DFT results

We ran r2SCAN on PbFe2ZrO6 (space group R3) (+2% uniaxial strain along [0001]) and found that its highest spin magnetic moment among all atomic sites is 3.994 μ_B.
We ran PBE on ZnMnO$_2$ (space group Pmc2$_1$) ((001) biaxial strain, ε = -1%) and found that its highest spin magnetic moment among all atomic sites is 4.369 μ_B, its strain energy is 1.292 meV per atom and its mean biaxial stress (tension positive) is -1.566 GPa.
When Bi2AlFeO6 (space group Amm2, #38) is calculated with RPBE, the highest spin magnetic moment among all atomic sites is 3.581 μ_B.
We ran r2SCAN on FeVSr$_2$O$_5$ (space group Fmm2) and found that its highest spin magnetic moment among all atomic sites is 3.910 μ_B.
When FeCl2 (R-3m) is measured, the ordered moment is 4.2 μB (for Fe, 4.2 K). We ran PBEsol on FeCl2 (space group Pnn2) and found that its highest spin magnetic moment among all atomic sites is 3.273 μ_B.
We ran PBE on NiMnCs$_2$I$_6$ (space group P-3m1) (-3.6% strain along the [1-100] axis, no transverse cell relaxation) and found that its highest spin magnetic moment among all atomic sites is 4.292 μ_B, its strain energy is 3.387 meV per atom and its σ$_{uniaxial}$ (tensile > 0) is -0.767 GPa.
When MnRb$_2$Te$_2$ (space group Ibam) is calculated with rVV10, the highest spin magnetic moment among all atomic sites is 4.164 μ_B.
When BaSr3V2O8 (space group Cm) is calculated with r2SCAN, the highest spin magnetic moment among all atomic sites is 0.910 μ_B.
We ran LDA+U on CoMgO$_2$ (space group R-3m) and found that its highest spin magnetic moment among all atomic sites is 2.617 μ_B.
We ran LDA on cubic spinel Cr$_2$CdO$_4$ and found that its highest spin magnetic moment among all atomic sites is 3.038 μ_B.
We ran PBE on Au$_5$Co$_9$Rb (space group P6$_3$/mmc) and found that its highest spin magnetic moment among all atomic sites is 1.940 μ_B.
When Cd2Cr4O9F2 (space group C2/m) is calculated with PBE+U, the highest spin magnetic moment among all atomic sites is 2.840 μ_B.
When ReVO$_3$F$_2$ (space group Cmcm) is calculated with PBE+U, the highest spin magnetic moment among all atomic sites is 2.520 μ_B.
When AlMnCu$_2$O$_5$ (space group P6$_3$/mmc) is calculated with r2SCAN, the highest spin magnetic moment among all atomic sites is 3.790 μ_B.
We ran r2SCAN on HfMnTlF$_7$ (space group Cmcm) and found that its highest spin magnetic moment among all atomic sites is 4.650 μ_B.
When Ga$_2$Co$_2$Bi$_2$O$_9$ (space group Pbam) is calculated with PBE+U, the highest spin magnetic moment among all atomic sites is 0.000 μ_B.
We ran r2SCAN on CuFe$_4$Mn$_7$O$_{16}$ (space group C222) and found that its highest spin magnetic moment among all atomic sites is 4.370 μ_B.
When NiMnF$_4$ (space group Cmmm) is calculated with PBE+U, the highest spin magnetic moment among all atomic sites is 4.686 μ_B.
We ran r2SCAN on Mn$_2$Rb$_2$Cs$_4$O$_7$ (space group P2$_1$/c) and found that its highest spin magnetic moment among all atomic sites is 2.790 μ_B.
When MnCdSe$_2$ (space group I-42d) is calculated with RPBE, the highest spin magnetic moment among all atomic sites is 4.080 μ_B.
When Cu$_2$Sn$_3$CdO$_6$ (space group P4mm) is calculated with r2SCAN (remark: doubtful), the highest spin magnetic moment among all atomic sites is 0.239 μ_B.
When CoMn$_4$Li$_3$O$_8$ (space group C2/m) is calculated with r2SCAN, the highest spin magnetic moment among all atomic sites is 4.280 μ_B.
We ran PBE+U on ZnCu$_3$Mn$_2$F$_{12}$ (space group Cmmm) and found that its highest spin magnetic moment among all atomic sites is 4.680 μ_B.
We ran PBE on AlCo$_2$W (space group Fm-3m) (FM spin arrangement) and found that its highest spin magnetic moment among all atomic sites is 0.934 μ_B.
We ran r2SCAN on RuFeGa2 (space group P4/mmm) (at 6 GPa) (remark: doubtful) and found that its highest spin magnetic moment among all atomic sites is 2.277 μ_B.
When AlAuEu (space group Pnma) is calculated with PBE+U, the highest spin magnetic moment among all atomic sites is 6.740 μ_B.
When Cd$_3$Ni$_9$O$_{16}$ (space group C2) is calculated with PBE+U, the highest spin magnetic moment among all atomic sites is 1.790 μ_B.
We ran PBE+U on V$_2$PdO$_6$ (space group R3) and found that its highest spin magnetic moment among all atomic sites is 1.140 μ_B.
We ran r2SCAN on AuCoPO4 (space group Cmcm) and found that its highest spin magnetic moment among all atomic sites is 2.730 μ_B.
We ran HSE06 on Sn$_2$FeNaO$_6$ (space group C2/c) (FM spin arrangement) and found that its highest spin magnetic moment among all atomic sites is 4.219 μ_B.
Measurements on Ni3TeO6 (R3) find an ordered moment of 2.03 μB (for Ni, neutron powder diffraction). We ran r2SCAN on Ni3TeO6 (space group R3) (remark: not the ground state) and found that its highest spin magnetic moment among all atomic sites is 1.653 μ_B.
When Co$_3$MnB$_4$O$_{12}$ (space group R-3) is calculated with r2SCAN, the highest spin magnetic moment among all atomic sites is 3.020 μ_B.